Simulation summary

1. NaNbSe2 [P63/mmc]: optB86b-vdW volume 20.3 Å^3/atom; vs experimental value: volume = 20.10 Å³/atom (diffraction)
2. P1 Ru2 Si1 Yb1 [I4mm, #107]: DFT (r2SCAN) volume 15.9 Å^3/atom
3. Hf1 Ru2 Sc1 [Fm$\bar{3}$m, #225]: DFT (r2SCAN) volume 16.5 Å^3/atom
4. manganese tetrafluoride [I$\bar{4}$2d, #122]: r2SCAN+U volume 21.6 Å^3/atom
5. Mg1 Tl1 [R$\bar{3}$m, #166]: DFT (r2SCAN) volume 24.3 Å^3/atom; vs experimental value: Mg1 Tl1 (Pm-3m): volume = 23.88 Å³/atom (diffraction)
6. Al1 B4 Lu1 [Cmmm, #65]: DFT (r2SCAN) volume 9.8 Å^3/atom; vs experimental value: volume = 9.88 Å³/atom (298 K, diffraction)
7. caesium sulfate [P$\bar{3}$m1, #164]: DFT (r2SCAN) volume 21.0 Å^3/atom; vs experimental value: Cs2SO4 (Pnma): volume = 20.00 Å³/atom (diffraction)
8. Cu2SeS [P3m1]: DFT (r2SCAN) volume 18.6 Å^3/atom
9. ordered Zr$_{0.875}$Ti$_{0.125}$O$_2$ [P1, #1]: DFT (r2SCAN) volume 11.4 Å^3/atom
10. MgHCl [P4/nmm]: rev-vdW-DF2 volume 14.3 Å^3/atom
11. Cd1 P1 Rb6 [P3m1, #156]: DFT (r2SCAN) volume 63.5 Å^3/atom
12. F6 Hg3 Si1 [C2/m, #12]: rev-vdW-DF2 volume 16.6 Å^3/atom